First-principles data

With DFT-LDA, we obtain for LuOF (#166) a V/N of 11.8 Å³/atom.
Calculations on a neutral In vacancy (site 2 of 4) in In2GaAsSb2 (Pm) (24-atom cell) with GGA-PBE yield an average nearest-neighbor outward relaxation at the defect site of -0.337 angstrom and a largest displacement of a host atom of 0.434 angstrom.
With PET-MAD-S 1.6 (machine-learned potential), we obtain for the (010) surface of SnS (Pnma) (8.1 Å film) a specific surface energy of 0.41 J m-2.
With GGA-PBEsol, we obtain for TaSiC2 (#156) a length of lattice vector a of 3.212 angstrom, a cell parameter along the c axis of 10.87 angstrom, a mass per unit volume of 7.967 g/cm^3, a mean nearest-neighbor separation of 1.958 angstrom and a shortest nearest-neighbor distance of 1.877 angstrom.
With PBE+D3(BJ), we obtain for the Ti_Sb defect (5-fold site) in Sb2Se3 (#62) (1-in-16 replacement) a length of lattice vector a of 11.69 angstrom, a length of lattice vector b of 3.985 angstrom, a cell parameter along the c axis of 11.31 angstrom, a mean dopant–neighbour distance over the 5 closest atoms of 2.552 angstrom and a volumetric strain based on volume per atom of -0.035 %.
With r²SCAN+D3(BJ), we obtain for a two-dimensional (2D) nanosheet of InTe (#160) (1L) a calculated band gap Eg of 1.96 eV. Measurements on InTe (P63/mmc) find a band gap of 2.1 eV (film, 1 layer, scanning tunnelling spectroscopy).
Calculations on A15 V3Ir with LAK yield an electronic density of states near the Fermi level (within about 0.4 eV) of 0.657 states/eV per atom.
Calculations on the Y3C2Br(11-20) surface (#164) (5.4 Å thick film) with DFT-LDA yield a specific surface energy of 1.84 J m-2.
With PBE+D3(BJ), we obtain for a two-dimensional (2D) nanosheet of BiSb3Se3Te3 (#8) (2-layer-thick film) a VBM depth below vacuum of 4.78 eV.
With GGA-PBEsol, we obtain for the Zn_Al defect (next to 8 Al and 4 W) in WMoCuAl5 (#123) (1-in-20 replacement) a length of lattice vector a of 3.751 angstrom, a cell parameter along the c axis of 8.205 angstrom, a mean dopant–neighbour distance over the 12 closest atoms of 2.778 angstrom and a volumetric strain based on volume per atom of -0.189 %.
With GGA-PBEsol, we obtain for wurtzite CdO (#186) a length of lattice vector a of 3.638 angstrom, a cell parameter along the c axis of 5.687 angstrom, a mass per unit volume of 6.544 g/cm^3, a mean nearest-neighbor separation of 2.192 angstrom and a shortest nearest-neighbor distance of 2.192 angstrom. As measured, CdO (Fm-3m) has a density of 8.15 g/cm³ (293 K, crystalline).
With PBE+D3(BJ), we obtain for the (110) surface of SrCaSbI (P4/mmm) (6.6 Å film) a VBM depth below vacuum of 3.88 eV.
With r²SCAN, we obtain for the Mn_W defect in ThWB4 (#65) (1-in-4 replacement) a length of lattice vector a of 7.502 angstrom, a length of lattice vector b of 9.648 angstrom, a cell parameter along the c axis of 3.747 angstrom, a mean dopant–neighbour distance over the 11 closest atoms of 2.448 angstrom and a volumetric strain based on volume per atom of -0.589 %.
Calculations on the ScHfRu2(110) surface (#123) (9.1 Å thick film) with GGA-PBE yield an electronic density of states near the Fermi level (within about 0.2 eV) of 0.921 states/eV per atom.
Calculations on TaWS4 (P-6m2) with rev-vdW-DF2 yield a length of lattice vector a of 3.244 angstrom and a cell parameter along the c axis of 12.28 angstrom.
Calculations on the neutral Ta_Hf defect in Hf2Ta3C5 (#71) (30-site supercell, all Δμ = 0 relative to the elemental phases) with GGA-PBE (remark: doubtful: it includes the strain energy of another functional's geometry) yield a formation energy of 0.75 eV.
Calculations on the ordered AlP0.5As0.5(11-20) surface (#156) (4.0 Å thick film) with HSE06@PBE yield a VBM depth below vacuum of 6.28 eV.
Calculations on B substituting for N (next to 4 Nb and 2 Ta) in TaNb3N4 (Fmm2) (8.33% B) with GGA-PBEsol yield an electronic density of states near the Fermi level (within about 0.4 eV) of 0.275 states/eV per atom.
With PBE+D3, we obtain for BiSbSTe2 (#12) a lowest optical phonon frequency at Γ (imaginary shown as negative) of 41.45 cm⁻¹.
Calculations on the W_Mo defect in ZrMoN2 (#187) (12.5% W-doped) with r²SCAN yield an electronic density of states near the Fermi level (within about 0.4 eV) of 0.389 states/eV per atom.
With PET-MAD-S 1.6 (machine-learned potential), we obtain for the ordered Cs0.25K0.75(110) surface (#123) (15.1 Å thick film) a specific surface energy of 0.08 J m-2.
With PBE+D3(BJ), we obtain for the neutral Li_i defect in ordered W0.5Mo0.5S2 (#187) (24-site supercell, all Δμ = 0 relative to the elemental phases) a formation energy of -0.59 eV.
Calculations on the ordered Ta0.5Nb0.5Sb(100) surface (#44) (7.4 Å thick film) with GGA-PBE (remark: doubtful: it includes the strain energy of another functional's geometry) yield a specific surface energy of 1.59 J m-2.
With DFT-LDA, we obtain for the (11-20) surface of MoP (P-6m2) (4.9 Å film) an electronic density of states near the Fermi level (within about 0.2 eV) of 0.434 states/eV per atom.